PtNiGeSi in Pmn21, under uniaxial strain of +1% in the [010] direction by PBE -> cell parameter a 3.511 Å, b 5.650 Å, c-axis lattice parameter 5.917 Å, D_calc 10.03 g/cm³, avg. NN distance r_NN 2.425 Å, distance from nickel to the closest atom in its first coordination shell 2.388 Å
AgLiTaNbO6 in R3, under uniaxial strain of +1% in the [0001] direction by PBE -> cell parameter a 5.417 Å, c-axis lattice parameter 14.20 Å, D_calc 6.691 g/cm³, avg. NN distance r_NN 1.977 Å, distance from lithium to the closest atom in its first coordination shell 2.150 Å, longest Li bond length in the first coordination shell 2.329 Å
Sb4Se3Te3 in C2/m by rev-vdW-DF2 -> cell parameter a 19.80 Å, b 4.189 Å, c-axis lattice parameter 7.259 Å, D_calc 6.146 g/cm³, avg. NN distance r_NN 2.915 Å, lattice angle β of the conventional cell 96.63 deg
diopside (CaMgSi2O6) in C2/c, +1.5% uniaxial strain along [010] by PBE -> cell parameter a 9.852 Å, b 9.162 Å, c-axis lattice parameter 5.321 Å, D_calc 3.124 g/cm³, avg. NN distance r_NN 1.746 Å, distance from calcium to the closest atom in its first coordination shell 2.344 Å; vs experimental value: CaMgSi2O6 (C2/c): a = 9.752, b = 8.926, c = 5.248 Å (powder XRD, on the paper's own axes); unstrained CaMgSi2O6 (diopside, C2/c): density 3.3 g/cm³ (approximate value)